Calculated properties

We ran HSE06@PBE on Rb2AgBiBr6 (Fm-3m) (+2% uniaxial strain along [111], other dimensions held) and found that its computed smallest valence-to-conduction band gap at the same k-point is 3.238 eV. When Cr3Al2C2 (Cmmm) is calculated with r²SCAN (remark: not the ground state; doubtful: it includes the strain energy of another functional's geometry), the formation enthalpy is 0.26 eV atom⁻¹. When C26H10F4S4 (P21/c) (at 0.5 GPa) is calculated with RS-DDH, the computed smallest valence-to-conduction band gap at the same k-point is 3.455 eV. When KTlRuF6 (F-43m) is calculated with LDA (remark: doubtful: it includes the strain energy of another functional's geometry), the formation enthalpy is -2.32 eV atom⁻¹. When Ba2PbGeO6 (P4/mmm) is calculated with GGA-PBEsol, the near-Fermi-level density of states (DOS, window half-width ≈ 0.2 eV) is 0.324 states/eV per atom. When C5H5N3O (P-1) is calculated with rVV10, the lowest ω_opt(Γ) (< 0 if imaginary) is 57.77 1/cm. We ran r²SCAN on Rh2Pd3 (R-3m) (at 2 GPa) and found that its volume is 14.4 Å³/atom. When AgGa2S3I (Cm) is calculated with r²SCAN (remark: doubtful), the m_h* (harmonic average over directions) is 1.141 mₑ. Measurements on NaNCO (F5_1 type, R3m) at ambient pressure find a refractive index of 1.389 (at 589 nm, in the basal plane). When NaNCO (R3m) (P = 12 GPa) is calculated with LDA, the direction-averaged optical dielectric constant is 2.473, the orientationally averaged refractive index in the long-wavelength limit is 1.573, the n_e − n_o is 0.277 and the lowest ω_opt(Γ) (< 0 if imaginary) is 189.7 1/cm. When TiAu2 (I4/mmm) (+1.5% biaxial strain in (110), no Poisson relaxation) is calculated with GGA-PBEsol, the magnetic moment per atom is 0.11 μ_B/atom. We ran GGA-PBEsol on Na4UO5 (I4/m) (uniaxial strain ∥ [001]: +0.75%) (remark: without LO-TO splitting) and found that its highest Γ-point phonon frequency is 670 1/cm. When L12 NbCo3 (Pm-3m) (-1.6% uniaxial strain along [001]) is calculated with LDA+SOC, the computed energy gap is 0.00 eV. When Ti4Mn3Rh (P4/mmm) is calculated with r²SCAN-L, the near-Fermi-level density of states (DOS, window half-width ≈ 0.2 eV) is 0.860 states/eV per atom. When TiCr2AlC2 (chromium titanium aluminium carbide) (P63/mmc) (sheared by +1.12% between the [11-20] and [0001] axes) is calculated with GGA-PBEsol, the mean nearest-neighbour distance is 2.089 angstrom, the shortest Ti–neighbor distance in the first coordination shell is 2.121 angstrom and the longest Ti–X distance (X = first-shell neighbor) is 2.132 angstrom. We ran r²SCAN on Mg4IrPtAl2 (P-6m2) ((0001) biaxial strain, ε = -2%) and found that its (0001) out-of-plane strain is 1.510 %. When Au2HgSiSTe3 (Cm) is calculated with PBE0-1/3, the volume is 28.4 Å³/atom. We ran HSE06 on Cd2Si2Sb3P (C2) and found that its computed energy gap is 1.12 eV. When Pb4S2SeTe (P3m1) is calculated with GGA-PBEsol, the theoretical density is 6.472 g/cm³, the mean nearest-neighbour distance is 2.894 angstrom, the lattice parameter a is 5.137 angstrom, the c is 12.35 angstrom and the ⟨d_NN⟩ (Pb site, 4-fold coordination) is 2.951 angstrom. When PdCu5Sn2 (Pmm2) is calculated with LDA, the near-Fermi-level density of states (DOS, window half-width ≈ 0.2 eV) is 0.307 states/eV per atom. In the lab, unstrained Ta2Co (I4/mcm) shows a volume of 15.49 Å³/atom (diffraction). When Ta2Co (I4/mcm) (+2% biaxial strain in the (110) plane) is calculated with GGA-PBEsol, the volume is 15.3 Å³/atom. We ran MACE-MPA-0 (machine-learned potential) on La4O3 (I4/mmm) and found that its C44 is 48.17 GPa, its Hill-averaged Poisson ratio is 0.305, its longitudinal sound velocity v_l (polycrystalline) is 4.838 km/s, its polycrystalline shear wave velocity is 2.561 km/s and its Debye temperature from elastic constants is 318.4 K. We ran HSE06 on BaSr2Ca3O6 (C2) and found that its formation enthalpy is -2.65 eV atom⁻¹. When Ba2CoZnO2S2 (P3m1) is calculated with r²SCAN, the magnetic moment per atom is 0.38 μ_B/atom. When CaNaAuGeS4 (C2) is calculated with HSE06, the shortest Ca–neighbor distance in the first coordination shell is 2.847 angstrom and the longest Ca–X distance (X = first-shell neighbor) is 3.565 angstrom.